Computed values

## LiHfPtAl [F-43m, no. 216]
r2SCAN results
volume: 15 Å³/atom

## Sb [C2/m]
r2SCAN+D3(BJ) results
volume: 31 Å³/atom
experiment: Sb (R-3m): volume 30.21 Å³/atom (299 K, diffraction)

## LaScO3 [R-3, no. 148]
PBEsol results
volume: 14 Å³/atom
experiment: LaScO3 (Pnma): volume 13.31 Å³/atom (diffraction)

## Ir5Pt [Cmmm, no. 65]
r2SCAN+rVV10 results
volume: 14 Å³/atom